{"formula": "K3Cd2Cl7", "sg": "I4/mmm", "xc": "hybrid DFT (HSE06)", "theoretical lowest direct band-gap energy E_dir [eV]": 4.384}
{"formula": "MgCdZnO3", "sg": "P3m1", "case": "uniaxially strained by -1.5% along [1-100]", "xc": "mBJ", "theoretical lowest direct band-gap energy E_dir [eV]": 2.211}
{"formula": "SnBr2", "sg": "C2/m", "case": "under 4 GPa", "xc": "TASK", "theoretical lowest direct band-gap energy E_dir [eV]": 2.662, "measured": "SnBr2 (Pnma) at ambient pressure: band gap 3.4 eV"}
{"formula": "YTlSe2", "sg": "P63/mmc", "xc": "hybrid DFT (HSE06)", "theoretical lowest direct band-gap energy E_dir [eV]": 2.855}
{"formula": "cubic AlAs", "case": "applied [001]–[110] shear of +2.4%", "xc": "WC", "theoretical lowest direct band-gap energy E_dir [eV]": 1.747, "measured": "unstrained AlAs (F-43m): smallest direct gap 3.1 eV (300 K, at Gamma)"}
{"formula": "ZnIn2SeS3", "sg": "Cm", "xc": "r2SCAN+D3(BJ)-ATM", "theoretical lowest direct band-gap energy E_dir [eV]": 1.712}
{"formula": "ScY2LuO6", "sg": "P3m1", "xc": "SCAN+rVV10", "theoretical lowest direct band-gap energy E_dir [eV]": 4.654}
{"formula": "ordered In0.5Ga0.5N", "sg": "P3m1", "xc": "hybrid DFT (HSE06)", "theoretical lowest direct band-gap energy E_dir [eV]": 1.470, "measured": "In0.5Ga0.5N (alloy, wurtzite, P63mc): band gap 1.75 eV (film, 295 K, optical absorption)"}
{"formula": "scheelite-type ScVO4", "case": "+1% (110) biaxial strain", "xc": "DFT (LDA)", "theoretical lowest direct band-gap energy E_dir [eV]": 2.205, "measured": "unstrained ScVO4 (I41/amd): optical gap 3.49 eV (77 K, lowest band of the luminescence excitation spectrum)"}
{"formula": "In2Ga2AsSbP2", "sg": "Pm", "case": "at 1 GPa", "xc": "MVS", "theoretical lowest direct band-gap energy E_dir [eV]": 1.216}
{"formula": "ZrSi2C3", "sg": "Imm2", "xc": "BEEF-vdW", "theoretical lowest direct band-gap energy E_dir [eV]": 0.489}
{"formula": "Ti2Sn2Te3SSe4", "sg": "P1", "xc": "PBEsol0", "theoretical lowest direct band-gap energy E_dir [eV]": 1.765}
{"formula": "Li2TiN2", "sg": "P-3m1", "case": "uniaxially strained by -1.2% along [1-100]", "xc": "DFT (r2SCAN)", "theoretical lowest direct band-gap energy E_dir [eV]": 1.725}
{"formula": "R-Nb2O5", "case": "uniaxially strained by +1% along [010]", "xc": "DD-r2SCANH", "theoretical lowest direct band-gap energy E_dir [eV]": 5.148, "measured": "unstrained Nb2O5 (orthorhombic T-phase, Pbam): band gap 3.42 eV (powder, UV-vis spectroscopy)"}
{"formula": "TiSe2Cl2", "sg": "P-1", "xc": "HSE06+D3", "theoretical lowest direct band-gap energy E_dir [eV]": 1.897}
{"formula": "Sc3In2GaN6", "sg": "P3m1", "case": "applied [1-100]–[0001] shear of +1.12%", "xc": "rev-vdW-DF2", "theoretical lowest direct band-gap energy E_dir [eV]": 1.252}
{"formula": "GaVO4", "sg": "I-4", "xc": "mBEEF", "theoretical lowest direct band-gap energy E_dir [eV]": 4.037}
{"formula": "Cs2LiGaF6", "sg": "Fm-3m", "xc": "DFT (PBEsol)", "theoretical lowest direct band-gap energy E_dir [eV]": 6.134}
{"formula": "Mg3CdSe4", "sg": "P-4m2", "xc": "PBE0-1/3", "theoretical lowest direct band-gap energy E_dir [eV]": 4.134}
{"formula": "TlTeS", "sg": "P1", "xc": "r2SCAN+SOC", "theoretical lowest direct band-gap energy E_dir [eV]": 1.027}
{"formula": "Ti6Ga2O", "sg": "Fm-3m", "xc": "TPSSh", "remark": "doubtful", "theoretical lowest direct band-gap energy E_dir [eV]": 0.499}
{"formula": "Cu2SiSe3", "sg": "Imm2", "xc": "HSEsol", "remark": "doubtful", "theoretical lowest direct band-gap energy E_dir [eV]": 0.663}
{"formula": "SrPdH6", "sg": "R-3m", "xc": "DD-r2SCANH", "theoretical lowest direct band-gap energy E_dir [eV]": 4.155}
{"formula": "Ga3P2As", "sg": "P3m1", "case": "-3% (0001) biaxial strain", "xc": "r2SCAN-L", "theoretical lowest direct band-gap energy E_dir [eV]": 1.537}
{"formula": "ordered Sr0.5Ca0.5S", "sg": "P4/mmm", "xc": "DFT (PBEsol)", "theoretical lowest direct band-gap energy E_dir [eV]": 2.215}
{"formula": "AgMg2BO4", "sg": "I-42m", "xc": "hybrid DFT (HSE06)", "theoretical lowest direct band-gap energy E_dir [eV]": 4.222, "hole effective mass mh* harmonically averaged over directions [m0]": 1.265}
{"formula": "InGa6As5Sb2", "sg": "Imm2", "xc": "HSEsol", "theoretical lowest direct band-gap energy E_dir [eV]": 0.579}
{"formula": "ordered AlP0.5Sb0.5", "sg": "R3m", "xc": "B1WC", "theoretical lowest direct band-gap energy E_dir [eV]": 1.374}
{"formula": "FrNaHgS2", "sg": "I-4m2", "xc": "DFT (r2SCAN)", "theoretical lowest direct band-gap energy E_dir [eV]": 1.168}
{"formula": "CuIrSiS4", "sg": "Imma", "case": "lattice parameters set to CuIrGeS4 values", "xc": "hybrid DFT (HSE06)", "theoretical lowest direct band-gap energy E_dir [eV]": 2.127}
{"formula": "Pb2CdSnSe4", "sg": "R3m", "case": "uniaxially strained by +1.6% along [0001]", "xc": "SCAN", "theoretical lowest direct band-gap energy E_dir [eV]": 0.610}
{"formula": "CuIn2PSe2", "sg": "I-4m2", "case": "under 2 GPa", "xc": "hybrid DFT (HSE06)", "theoretical lowest direct band-gap energy E_dir [eV]": 0.944}